DFT results

Formula	Symmetry	System	Functional	Remark	Magnetization M [Bohr magnetons per atom]	lab value
cubic TiPtAl2	Fm-3m	-	GGA-PBEsol	-	0.52	-
orthorhombic MnFe2Pd4Ni5	Pmmm	-	GGA-PBEsol	-	1.18	-
rhombohedral GdScTe2	R-3m	uniaxial strain ε = -1.6% along [1-100]	GGA-PBEsol	-	1.69	-
monoclinic Li3Zn4VO8	C2/m	-	r²SCAN	-	0.00	-
monoclinic LiFe3O2F6	P2_1/c	-	PBE+U	-	0.00	-
monoclinic FeCo2Ni3	C2/m	P = 20 GPa	WC	-	1.27	-
rhombohedral TiBiFe2O6	R3	P = 6 GPa	GGA-PBEsol	not the ground state	0.90	-
Sr2Fe2Ni5F18	P-1	-	PBE+U	-	0.22	-
NaMnO2	P-1	-3% biaxial strain in the (001) plane, other dimensions held	GGA-PBE	-	0.00	-
tetragonal Fe3CoMnNi	P4mm	same cell size and shape as Fe3CoPtNi	GGA-PBE	-	1.88	-
trigonal HfVS4	P-3m1	-	GGA-PBE	-	0.17	-
monoclinic Co3Cu	C2/m	-	GGA-PBE	-	1.24	-
BaSrV2O7	Immm	-	PBE+U	-	0.00	-
MnPS3	-	sheet, on the lattice of MnPSe3	optB86b-vdW	-	1.00	-
L10 NiFe	P4/mmm	-	DFT-LDA	-	1.59	Fe0.5Ni0.5 (alloy, Fm-3m): saturation moment per atom = 1.69 μB (experimental value quoted from Swartzendruber et al.)
ScMnCo	Amm2	-2% biaxial strain in the (100) plane	GGA-PBE	-	0.26	-